* MgZnI2 (space group P63/mmc): DD-r2SCANH computed direct gap E_g,dir 3.893 eV
* Zn5S2SeTe2 (space group R3m), +1% uniaxial strain along [1-100]: DFT-HSE06 computed direct gap E_g,dir 1.257 eV, total energy per atom referenced to zero strain 0.564 meV per atom, uniaxial stress (tension positive) 0.750 GPa
* cobalt triantimonide skutterudite: DFT-HSE06 computed direct gap E_g,dir 0.786 eV; vs observed: band gap 0.2 eV (skutterudite, approximate value)
* α-vanadium pentoxide (space group Pmmn), +1.5% (100) biaxial strain: r2SCANh computed direct gap E_g,dir 3.438 eV; vs observed: unstrained V2O5 (Pmmn): smallest direct gap 2.3 eV (powder, diffuse reflectance)
* CsNaMg2P2 (space group P4mm): DFT-HSE06 computed direct gap E_g,dir 1.986 eV
* ZrRhAs (space group F-43m): DFT-HSE06 computed direct gap E_g,dir 2.000 eV
* ScGa2N3 (space group Cmc21): mBJ computed direct gap E_g,dir 3.737 eV
* silica (space group P6322), sheared by +1.12% between the [11-20] and [1-100] axes: GW (G₀W₀@HSE06) computed direct gap E_g,dir 9.292 eV; vs observed: unstrained SiO2 (P42/mnm): optical gap 8.75 eV (single crystal, 290 K, optical absorption threshold)
* Cu2InGaSeTe3 (space group P1), P = 6 GPa: rVV10 computed direct gap E_g,dir 0.320 eV
* Ga2PBi (space group I-42d): DFT-HSE06 computed direct gap E_g,dir 0.412 eV
* CaNa2SiSTe3 (space group Cm): GW (G₀W₀@r2SCAN) computed direct gap E_g,dir 2.400 eV
* SiGe (space group P3m1), P = 1.5 GPa: HLE16 computed direct gap E_g,dir 1.193 eV
* HfSnO4 (space group I41/amd): DFT-HSE06 computed direct gap E_g,dir 4.274 eV
* MgCd4S5 (space group I-4m2): DFT-r2SCAN computed direct gap E_g,dir 1.889 eV
* Li2MgC2O6 (space group R-3m): mBJ computed direct gap E_g,dir 5.979 eV
* CdAl4As4S (space group R3m), -0.75% (0001) biaxial strain: DFT-r2SCAN computed direct gap E_g,dir 2.059 eV
* InBiO4 (space group P2/c): DFT-HSE06 computed direct gap E_g,dir 1.292 eV
* Cs2GeP2 (space group Ibam): DD-r2SCANH+SOC computed direct gap E_g,dir 2.901 eV
* anatase HfO2 (space group I41/amd): DFT-HSE06 computed direct gap E_g,dir 6.345 eV; vs observed: HfO2 (phase not stated): smallest direct gap 5.9 eV
* KNaTl2I4 (space group P2/m): DFT-HSE06 computed direct gap E_g,dir 3.564 eV
* ZnN2F2 (space group C2/m), P = 1 GPa: r2SCANh computed direct gap E_g,dir 6.726 eV
* Ag2B2SeTe3 (space group C2), (001) plane strained biaxially by +3%, remaining dimensions unchanged: r2SCAN0 computed direct gap E_g,dir 2.674 eV
* nitrogen (space group P63/mmc), P = 1 GPa: HSE06+D3 computed direct gap E_g,dir 8.981 eV; vs observed: N2 (Pa-3): optical gap 8.5 eV (film, 6 K, VUV absorption)
* Cs2H2S (space group C2/c): B1WC computed direct gap E_g,dir 3.999 eV